At the MACE-MPA-0 (machine-learned potential) level, orthorhombic AlB4V (Pmmm, No. 47) shows a bulk elastic modulus of 295 GPa.
According to MACE-MPA-0 (machine-learned potential), tetragonal C3NiP4 (I-42m, No. 121) has a bulk elastic modulus of 120 GPa.
At the PET-OMat-S (machine-learned potential) level, trigonal Mo3N4Ta (P-3m1, No. 164) shows a bulk elastic modulus of 349 GPa.
According to SevenNet-l3i5 (machine-learned potential), tetragonal CoMn2Pt (P4/mmm, No. 123) has a bulk elastic modulus of 178 GPa.
According to PBEsol, CaPbTi2O6 (Pmm2) has a bulk elastic modulus of 67 GPa.
At the PET-OMAD-S (machine-learned potential) level, rhombohedral Al10NbTi (R-3, No. 148) shows a bulk elastic modulus of 94 GPa.
At the SevenNet-l3i5 (machine-learned potential) level, trigonal CdHg3S6Zn2 (P3m1, No. 156) shows a bulk elastic modulus of 55 GPa.
According to MACE-MPA-0 (machine-learned potential), rhombohedral Fe3Li2NbO8 (R-3m, No. 166) (remark: not the ground state) has a bulk elastic modulus of 110 GPa.
According to PET-OMat-S (machine-learned potential), trigonal CGe5Si4Sn2 (P3m1, No. 156) has a bulk elastic modulus of 64 GPa.
According to PBE, cubic Br3CsPb (Pm-3m, No. 221) has a bulk elastic modulus of 19 GPa. In experiments on Br3CsPb (orthorhombic perovskite, Pnma), the bulk modulus is 17.5 GPa (300 K, high-pressure synchrotron powder XRD).
According to PET-MAD-S 1.6 (machine-learned potential), tetragonal BMg2 (P42/mnm, No. 136) has a bulk elastic modulus of 58 GPa.
According to r2SCAN, cubic AsGa has a bulk elastic modulus of 73 GPa. Experimentally, it has a bulk modulus of 74.8 GPa.
At the PBE level, PbSiO3 (Pm-3m) shows a bulk elastic modulus of 199 GPa. As measured, PbSiO3 (P2/c) has a bulk modulus of 52 GPa (synchrotron X-ray diffraction in a diamond anvil cell with helium).
At the PET-MAD-S 1.6 (machine-learned potential) level, orthorhombic Cd2SSn2Te3 (Pmmm, No. 47) shows a bulk elastic modulus of 49 GPa.
According to PW91, zinc-blende GaSb (F-43m, No. 216) has a bulk elastic modulus of 46 GPa. As measured, GaSb (F-43m) has a bulk modulus of 57 GPa.
At the MACE-MPA-0 (machine-learned potential) level, orthorhombic Ir3O8Rh (Cmmm, No. 65) shows a bulk elastic modulus of 240 GPa.
At the PBEsol level, monoclinic N4PbSi2 (P21/m, No. 11) shows a bulk elastic modulus of 170 GPa.
At the GFN1-xTB (tight binding) level, Al4P3As (Cm) shows a bulk elastic modulus of 69 GPa.
At the PET-MAD-S 1.6+D3(BJ) (machine-learned potential) level, Al3PAs2 (P3m1) shows a bulk elastic modulus of 74 GPa.
At the MACE-MPA-0 (machine-learned potential) level, rutile O2V shows a bulk elastic modulus of 209 GPa. When O2V (monoclinic M1, P21/c) is measured, the bulk modulus is 194 GPa (single crystal, 300 K, single-crystal XRD equation of state).
At the vdW-DF-C09 level, CuPt-ordered GaAlAs2 (R3m) shows a bulk elastic modulus of 70 GPa.
According to PBEsol, hexagonal CuGa2InO4 (P-6m2, No. 187) has a bulk elastic modulus of 154 GPa.
According to PET-MAD-S 1.6 (machine-learned potential), ZrGe2N4 (R3m) has a bulk elastic modulus of 199 GPa.
According to PBEsol, cubic CdO (Fm-3m, No. 225) has a bulk elastic modulus of 146 GPa. Experiment gives it a bulk modulus of 140 GPa.
At the PET-OMat-S (machine-learned potential) level, tetragonal As3HfSeZr (P4mm, No. 99) shows a bulk elastic modulus of 110 GPa.
At the PET-OMAD-S (machine-learned potential) level, trigonal SSn3Te2 (P-3m1, No. 164) shows a bulk elastic modulus of 49 GPa.
At the MACE-MPA-0 (machine-learned potential) level, CoAgAl (I4mm) shows a bulk elastic modulus of 119 GPa.
At the r²SCAN+D4 level, cubic Br3ClK4 (Im-3m, No. 229) shows a bulk elastic modulus of 20 GPa.
At the PBEsol level, LaBiAl2O6 (Fm-3m) shows a bulk elastic modulus of 206 GPa.
At the PET-OMat-S (machine-learned potential) level, monoclinic In3N6Sc2Y (Cm, No. 8) shows a bulk elastic modulus of 164 GPa.
At the RPBE level, tetragonal MgAlCH (P4/mmm, No. 123) shows a bulk elastic modulus of 114 GPa.
According to WC, tetragonal HfO2 (P42/nmc, No. 137) has a bulk elastic modulus of 207 GPa. As measured, HfO2 (PbCl2 type, Pnma) has a bulk modulus of 340 GPa.